Calculated properties

ordered Zr0.5Ti0.5O2 (#12), under biaxial strain of -0.75% in the (010) plane by DFT-LDA -> theoretical lowest direct bandgap 3.315 eV; vs observed: unstrained Zr0.5Ti0.5O2 (alloy, Pbcn): band gap 3.65 eV (diffuse reflectance at room temperature)
ZnBaOS (#63), -3% uniaxial deformation along [100], cell otherwise fixed by DFT (PBEsol) -> theoretical lowest direct bandgap 2.578 eV
PbBa2GeF12 (#12), uniaxially strained by -3% along [010] by HSE06@PBE -> theoretical lowest direct bandgap 5.519 eV
Sb2S3 (#166) by r²SCAN+rVV10 -> theoretical lowest direct bandgap 0.534 eV; vs observed: Sb2S3 (Pnma): smallest direct gap 1.72 eV (single crystal, optical absorption)
MgZnO2 (P3m1), +0.5% biaxial strain in the (0001) plane by GW (G0W0 from PBE) -> theoretical lowest direct bandgap 3.699 eV; vs observed: MgZnO2 (alloy, P63mc): band gap 4.5 eV (film)
HgSrPCl (#25) by HSEsol -> theoretical lowest direct bandgap 1.409 eV
PbZrBa2O6 (#87) by DFT (PBEsol) -> theoretical lowest direct bandgap 2.189 eV
Sb2Se3, sheet by HSE06@PBE -> theoretical lowest direct bandgap 1.258 eV
ZnCdMg4O6 (#164) by HSE06@PBE -> theoretical lowest direct bandgap 3.943 eV
tetragonal BaO2 (I4/mmm) by optB88-vdW -> theoretical lowest direct bandgap 2.474 eV
In3GaSe2S2 (P3m1), +1.5% biaxial strain in the (0001) plane by PBE+D3(BJ) -> theoretical lowest direct bandgap 0.199 eV
ZnCaCl4, sheet by HSE06 hybrid DFT -> theoretical lowest direct bandgap 5.956 eV